First-principles data

Calculations on Ti4NbN4 (I4/m) with HSE06 yield a cell volume per atom of 10.5 Å³ per atom.
With r²SCANh+SOC, we obtain for mercuric sulfide (HgS) (P3m1, #156) a cell volume per atom of 25.5 Å³ per atom. Measurements on HgS (F-43m) find a volume of 25.05 Å³/atom (diffraction).
Calculations on germanium(II) oxide (GeO) (Pmma, #51) with rev-vdW-DF2 yield a cell volume per atom of 17.6 Å³ per atom.
Calculations on HgIrS4 (P2/m, #10) with r²SCAN+D3(BJ)-ATM+SOC yield a cell volume per atom of 19.3 Å³ per atom.
With rev-vdW-DF2, we obtain for SiP2O6F2 (P-3) (+1.5% biaxial strain in the (0001) plane) a cell volume per atom of 11.7 Å³ per atom.
With HSE06, we obtain for Cd2N (Pbcn, #60) a cell volume per atom of 17.0 Å³ per atom.
Calculations on calcium thioaluminate (CaAl2S4) (I422, #97) with r2SCAN yield a cell volume per atom of 22.0 Å³ per atom.
Calculations on Fe5CoRh2 (I4/mmm) (-2.25% biaxial strain in the (001) plane) with HISS yield a cell volume per atom of 12.7 Å³ per atom.
Calculations on ordered InBr1.5I1.5 (P-6, #174) (at p = 3 GPa) with r²SCAN+D3(BJ) yield a cell volume per atom of 31.8 Å³ per atom.
With r2SCAN, we obtain for Zr4PtIn2Ga (P4/mmm) a cell volume per atom of 20.2 Å³ per atom.
With r2SCAN, we obtain for Sn6NiCo (R-3, #148) a cell volume per atom of 22.7 Å³ per atom.
Calculations on AlMg3Ba4 (P4/mmm, #123) with rMS-RPBEl yield a cell volume per atom of 41.0 Å³ per atom.